Task: estimate the HSE result for orthorhombic Ag$_2$GeSe$_2$Te (space group No. 44).
Answer: cell volume per atom 27.9 A^3/atom

Q: What does HSE give for tetragonal CaIrSn (space group No. 129) (+1.5% biaxial strain in the (001) plane)?
A: The cell volume per atom is 23.5 A^3/atom.

Task: estimate the r2SCAN-L result for orthorhombic Ag$_2$S$_2$SiTe$_2$Zn (space group No. 42).
Answer: cell volume per atom 25.4 A^3/atom

Task: estimate the r2SCAN+rVV10 result for rhombohedral C$_2$CdNiO$_6$ (space group No. 148) (+1% biaxial strain in the (0001) plane).
Answer: cell volume per atom 10.1 A^3/atom

Task: estimate the PET-MAD-S 1.6 (machine-learned potential) result for Sc2GaAlN4 (space group P4/mmm) (at 7.5 GPa).
Answer: cell volume per atom 9.9 A^3/atom

Task: estimate the mBEEF result for tetragonal Ta$_3$W$_2$ (space group No. 139).
Answer: cell volume per atom 16.4 A^3/atom

Task: estimate the r2SCAN+D3(BJ) result for rhombohedral CdS$_2$Te$_3$Zn$_4$ (space group No. 160).
Answer: cell volume per atom 25.6 A^3/atom

Q: What does PBEsol+D3 give for tetragonal Ba$_4$Se$_3$Te (space group No. 139)?
A: The cell volume per atom is 36.3 A^3/atom.

Q: What does MACE-MPA-0 (machine-learned potential) give for tetragonal Ca$_3$Ga$_2$O$_6$ (space group No. 139) (at 3 GPa)?
A: The cell volume per atom is 12.5 A^3/atom.

Q: What does HSE give for rhombohedral HfMg$_2$O$_6$Ti (space group No. 146)?
A: The cell volume per atom is 10.7 A^3/atom.

Q: What does MS1 give for orthorhombic Al$_2$Ga$_2$PSb$_3$ (space group No. 42)?
A: The cell volume per atom is 26.9 A^3/atom.

Q: What does LDA give for orthorhombic B$_2$Co$_2$Nb (space group No. 69)?
A: The cell volume per atom is 9.3 A^3/atom.

Q: What does PET-OMat-S (machine-learned potential) give for tetragonal Al$_2$CuSc (space group No. 123)?
A: The cell volume per atom is 16.4 A^3/atom.

Q: What does HSE give for tetragonal GeS$_2$ (space group No. 141)?
A: The cell volume per atom is 21.2 A^3/atom.
When GeS2 (I-42d) is measured, the volume is 22.88 Å³/atom (diffraction).

Task: estimate the LDA result for tetragonal NiSc$_2$Zn (space group No. 123).
Answer: cell volume per atom 15.9 A^3/atom

Task: estimate the AM05 result for monoclinic Al$_2$AsBiTe$_4$ (space group No. 10).
Answer: cell volume per atom 26.4 A^3/atom